With rev-vdW-DF2, we obtain for delta′-LiAl3 (Pm-3m) (remark: without LO-TO splitting) an ω_max(Γ) of 362 cm^-1.

With SevenNet-l3i5 (machine-learned potential), we obtain for strontium aluminum tin oxide (SrAl₂SnO₆) (I4̄2m) (remark: without LO-TO splitting) an ω_max(Γ) of 740 cm^-1.

Calculations on LaSbFe₂O₆ (R3) with PET-OMat-S (machine-learned potential) (remark: without LO-TO splitting) yield an ω_max(Γ) of 642 cm^-1.

With PBE, we obtain for nickel silicide (NiSi₂) (Fm3̄m) ([001] axis strained uniaxially by +1.2%) (remark: without LO-TO splitting) an ω_max(Γ) of 317 cm^-1.

With MACE-MPA-0 (machine-learned potential), we obtain for MgZnO2 (R3m) (+1.5% biaxial strain in the (0001) plane) (remark: without LO-TO splitting) an ω_max(Γ) of 503 cm^-1.

With PBEsol, we obtain for 2H-SiC (P6₃mc) (remark: without LO-TO splitting) an ω_max(Γ) of 826 cm^-1. When SiC (3-layer polytype, F-43m) is measured, the highest zone-centre phonon is 795 cm⁻¹ (Raman).

Calculations on an atomically thin sheet of Sc₂Se₂Te (strained +3.6% along both in-plane axes) with PBE+SOC (remark: without LO-TO splitting) yield an ω_max(Γ) of 239 cm^-1.

Calculations on In₂Ga₂Se₃Te (P3m1) with PET-MAD-S 1.6+D3(BJ) (machine-learned potential) (remark: without LO-TO splitting) yield an ω_max(Γ) of 264 cm^-1.

With SevenNet-l3i5 (machine-learned potential), we obtain for low cristobalite (SiO₂) ([001] axis strained uniaxially by -1%) (remark: without LO-TO splitting) an ω_max(Γ) of 1168 cm^-1. As measured, unstrained SiO2 (P41212) has a highest zone-centre phonon of 1196 cm⁻¹ (powder, infrared spectroscopy).

Calculations on InI (Cmcm) with PBEsol (remark: without LO-TO splitting) yield an ω_max(Γ) of 88 cm^-1.

Calculations on barium strontium titanium oxide (BaSrTi₂O₆) (R3m) ((0001) in-plane biaxial strain of +1%) with PBEsol (remark: without LO-TO splitting) yield an ω_max(Γ) of 780 cm^-1.

Calculations on strontium zirconium tin oxide (Sr₂ZrSnO₆) (I4/m) ([001] axis strained uniaxially by +0.8%) with PBEsol (remark: without LO-TO splitting) yield an ω_max(Γ) of 770 cm^-1.

Calculations on calcium selenide (CaSe) (Fm3̄m) (in the unit cell of PbSe) with r²SCAN (remark: without LO-TO splitting) yield an ω_max(Γ) of 136 cm^-1. Measurements on unstrained CaSe (Fm-3m) find a highest zone-centre phonon of 168 cm⁻¹ (single crystal, infrared reflection).

With LDA, we obtain for an atomically thin sheet of bismuth sulfide (Bi₂S₃) (remark: without LO-TO splitting) an ω_max(Γ) of 289 cm^-1.

Calculations on sodium lithium lutetium oxide (NaLiLu₂O₄) (I4̄m2) with MACE-MPA-0 (machine-learned potential) (remark: without LO-TO splitting) yield an ω_max(Γ) of 445 cm^-1.

With SevenNet-0 (machine-learned potential), we obtain for the Th-Au compound ThAu₂ (P6/mmm) (external pressure of 4.5 GPa) (remark: without LO-TO splitting) an ω_max(Γ) of 129 cm^-1.

Calculations on an atomically thin sheet of molybdenum selenide (MoSe₂) (strained -1% along both in-plane axes) with PBEsol (remark: without LO-TO splitting) yield an ω_max(Γ) of 358 cm^-1.

Calculations on Sn₃SSeTe (P3m1) with r2SCAN+rVV10 (remark: without LO-TO splitting) yield an ω_max(Γ) of 196 cm^-1.

With PBE+D3(BJ), we obtain for wurtzite ZnO (P6₃mc) (remark: without LO-TO splitting) an ω_max(Γ) of 526 cm^-1. When it is measured, the highest zone-centre phonon is 551.7 cm⁻¹ (single crystal, 10 K, inelastic neutron scattering).

Calculations on B3 BeSe (strained +4.5% in shear between [110] and [001]) with PBEsol (remark: without LO-TO splitting) yield an ω_max(Γ) of 523 cm^-1. In experiments on BeSe (F-43m), the highest zone-centre phonon is 501 cm⁻¹ (film, Raman scattering).

Calculations on InAl2BP4 (R3m) with GFN1-xTB (tight binding) (remark: without LO-TO splitting) yield an ω_max(Γ) of 657 cm^-1.

With LDA, we obtain for GeSi3 (R3m) (-1% biaxial strain in the (0001) plane) (remark: without LO-TO splitting) an ω_max(Γ) of 512 cm^-1. Experimentally, Si0.75Ge0.25 (diamond-type random alloy, Fd-3m) has a highest zone-centre phonon of 502 cm⁻¹ (film, 300 K, Raman scattering).

Calculations on WV3O8 (Pmmm) with PET-OMat-S (machine-learned potential) (remark: doubtful: it relaxed to a cell whose proportions differ from the given one's by over 8%; without LO-TO splitting) yield an ω_max(Γ) of 840 cm^-1.

Calculations on beta′-AgZn (Pm3̄m) with r²SCAN (remark: without LO-TO splitting) yield an ω_max(Γ) of 156 cm^-1.